| crystal | space group | case | functional | cell volume per atom [A^3/atom] | measured |
|---|---|---|---|---|---|
| Cu3Sn | P6_3/mmc, hexagonal | under biaxial strain of +1.2% in the (11-20) plane | r2SCAN | 14 | unstrained Cu3Sn (Cmcm): volume = 14.29 Å³/atom (293 K, diffraction) |
| Hg4Zn2Se5Te | P3m1, trigonal | - | PBEsol | 28 | - |
| Si2GeSn | Pmm2 | - | PET-OMAD-S (machine-learned potential) | 24 | - |
| YScN2 | C2, monoclinic | under biaxial strain of -2% in the (010) plane | r2SCAN | 13 | - |
| Sc5RhZn4 | P4/mmm, tetragonal | - | PET-OMAD-S (machine-learned potential) | 18 | - |
| paraelectric lithium metatantalate | - | - | PBEsol+U | 11 | LiTaO3 (R3c): volume = 10.57 Å³/atom (293 K, diffraction) |
| EuCu2Si2 | I4/mmm, tetragonal | 16 GPa | PET-OMat-S (machine-learned potential) | 15 | - |
| In2Ga3Al2P7 | R3m, rhombohedral | uniaxial strain ε = +0.75% along [1-100] | PBEsol | 22 | - |
| VFe2C | Pna2_1, orthorhombic | uniaxial strain ε = -1.5% along [100] | SevenNet-0 (machine-learned potential) | 10 | - |
| AgAuCdSiS4 | I-4, tetragonal | - | r2SCAN | 22 | - |
| CoNiAlSi2 | P2/c, monoclinic | - | r2SCAN | 12 | - |
| Co5CuP | P4/mmm, tetragonal | - | PBEsol | 11 | - |